We ran PBEsol on Hf3ZrAl2 in P-3m1 and found that its bulk modulus is 116 GPa.
We ran vdW-DF2 on Cu2TeI5Br in P1 and found that its conduction-band effective mass is 0.40 m₀.
When LaAgSb in P-6m2, no. 187 is calculated with rev-vdW-DF2, the V/N is 26.7 Å³/atom.
When KTlTe2 in I4/mcm, no. 140 is calculated with BEEF-vdW, the ΔH_f is -0.53 eV atom⁻¹.
When SrI2 in P-62m is calculated with PBEsol (remark: without LO-TO splitting), the highest Γ-point phonon frequency is 124 cm-1.
When orthorhombic perovskite BaTiO3 is calculated with B3PW91, the theoretical minimum direct energy gap is 4.461 eV. Experiment gives BaTiO3 (tetragonal, P4mm) a smallest direct gap of 3.13 eV (single crystal, 298 K, from k^2 extrapolation, optical absorption edge).
We ran GAM on AlAs in Pa-3, no. 205 (remark: without LO-TO splitting) and found that its highest Γ-point phonon frequency is 339 cm-1. When AlAs (zinc blende, F-43m) is measured, the highest zone-centre phonon is 363 cm⁻¹ (Raman).
When ScTiZn in P4/nmm is calculated with PET-OMAD-S (machine-learned potential) (remark: without LO-TO splitting), the highest Γ-point phonon frequency is 273 cm-1.
When Hf4ZrS6Se4 in P3m1, no. 156 is calculated with HSE06+D3(BJ), the theoretical minimum direct energy gap is 2.026 eV and the harmonic mean of the directional hole effective masses is 0.344 m₀.
When Ti2N in P-3m1, no. 164 is calculated with r²SCAN, the lowest ω_opt(Γ) (< 0 if imaginary) is 197.6 cm-1.
We ran PBEsol on ordered Sn0.6Si0.3Ge0.1 in R3m, no. 160 (+0.5% uniaxial strain parallel to [11-20]) and found that its V/N is 28.9 Å³/atom.
We ran LDA on Pb3SnSe4 in R-3m, no. 166 (remark: without LO-TO splitting) and found that its highest Γ-point phonon frequency is 160 cm-1.